Computed values

formula	theory	result	expt.
GaSb (gallium(III) antimonide)	HSE06	theoretical band gap 0.74 eV	band gap = 0.72 eV (sphalerite, at Γ)
CaTi2O4-type magnesium chromite	vdW-DF-cx	spin moment of Cr 2.23 μB	MgCr2O4 (I41/amd): ordered moment = 2.08 μB (for Cr, neutron diffraction)